Simulation summary

Crystal & Space group & System & Method & Remark & Result & measured \\
\hline
monoclinic ordered Sn0.5Ge0.25Si0.25O2 & P2/m, #10 & (001) in-plane biaxial strain of +0.75% & GGA-PBE & - & electron effective mass 0.21 m₀ & - \\
orthorhombic lithium thioindate & - & +0.75% [100]/[010] shear strain & MACE-MPA-0 (machine-learned potential) & without LO-TO splitting & highest phonon wavenumber at q = 0 (without LO–TO splitting) 371 cm-1 & LiInS2 (Pna21): highest zone-centre phonon = 400 cm⁻¹ (at room temperature, by infrared reflectivity, on a single crystal) \\